Calculated properties

cubic perovskite TiPbO₃, at 8 GPa by HSEsol => calculated band gap 2.65 eV
ordered Ta₀.₄Nb₀.₆C (R3̄m, no. 166) by rev-vdW-DF2 => calculated band gap 0.00 eV
GeSb2Te4, sheet, +1.5% biaxial strain in its plane by PBE => calculated band gap 0.19 eV
HP3-SiS₂, -0.8% biaxial strain in the (001) plane by PBE => calculated band gap 3.26 eV
RuLiN (P6₃mc, no. 186), +1.6% biaxial strain in the (0001) plane by PBE => calculated band gap 0.33 eV
sulvanite NbCu₃Se₄ by MS2 => calculated band gap 1.50 eV [measured: band gap 2.14 eV (powder, optical absorption)]
TiSrO₃ (P4mm, no. 99), on the lattice of BaTiO3 by HSE06 => calculated band gap 3.29 eV [measured: unstrained TiSrO3 (Pm-3m): band gap 3.22 eV (ellipsometry)]
LuYO3 (P3m1) by PBE => calculated band gap 4.10 eV